HSE06 run on Rb3Ag2CeBr9 (space group C2/m) finished: calculated gap of one spin = 3.82 eV
r2SCAN+rVV10 run on La6CP2Se3 (space group C2/m) finished: volume = 26.8 Å³/atom
r²SCAN run on Sr2Cu3In (space group Fmmm) finished: mean Bader basin volume (Sr) = 20.9 Å³, mean Bader basin volume (Cu) = 24.6 Å³, mean Bader basin volume (In) = 34.0 Å³
r²SCAN run on GdAg2In (space group Fm-3m) finished: volume = 21.4 Å³/atom; vs observed: volume = 21.12 Å³/atom (diffraction)
r²SCAN run on Ca2Cu3Al (space group P63/mmc) finished: plasma frequency = 3.97 eV, rms Fermi velocity = 4.65 ×10⁵ m/s, resistivity times mean free path = 16.4 ×10⁻¹⁶ Ω m², lowest plasma frequency = 3.44 eV, highest plasma frequency = 4.86 eV, resistivity times mean free path along best axis = 11.1 ×10⁻¹⁶ Ω m²
r2SCAN+rVV10 run on Cs2Tl3InBr6 (space group C2/m) finished: nearest neighbours (Tl–Br) = 3.26 Å, nearest neighbours (In–Br) = 3.29 Å, nearest neighbours (Cs–Br) = 3.51 Å
r²SCAN run on HfNiP (space group P-6m2) finished: states at Fermi level with spin-orbit coupling = 0.55 per eV per atom, cohesive energy with spin-orbit coupling = 5.81 eV/atom
r2SCAN shifted to the HSE06 gap run on alpha-MgAgSb finished: calculated onset above band gap = 0.45 eV, onset of direct absorption at 10 per μm = 1.34 eV, direct absorption at 589 nm = 42 per μm, efficiency of an ideal solar cell 0.5 μm thick by direct absorption = 3.9 %
r²SCAN run on BaMnIrO6 (space group P312), 193Ir Mössbauer parameters finished: isomer shift against Ir metal (Ir) = 0.79 mm/s
r²SCAN run on ScTa4B6 (space group Cmmm) finished: elastic constant (C11) = 573 GPa, elastic constant (C12) = 110 GPa, elastic constant (C13) = 160 GPa, elastic constant (C22) = 586 GPa, elastic constant (C23) = 141 GPa, elastic constant (C33) = 500 GPa
r2SCAN+rVV10 run on RbPbNbS4 (space group P21/m) finished: electrons per atom (filled shells, Rb 4p) = 6.0, band centre from the valence band top (filled shells, Rb 4p) = -9.90 eV, electrons per atom (filled shells, Pb 6s) = 2.0, band centre from the valence band top (filled shells, Pb 6s) = -6.48 eV, electrons per atom (filled shells, Pb 6p) = 1.4, electrons per atom (filled shells, Nb 4d) = 3.9
r2SCAN+rVV10 run on C6HCl6N (space group Pbcm) finished: electrons per atom (filled shells, Cl 3p) = 5.0, band centre from the valence band top (filled shells, Cl 3p) = -2.96 eV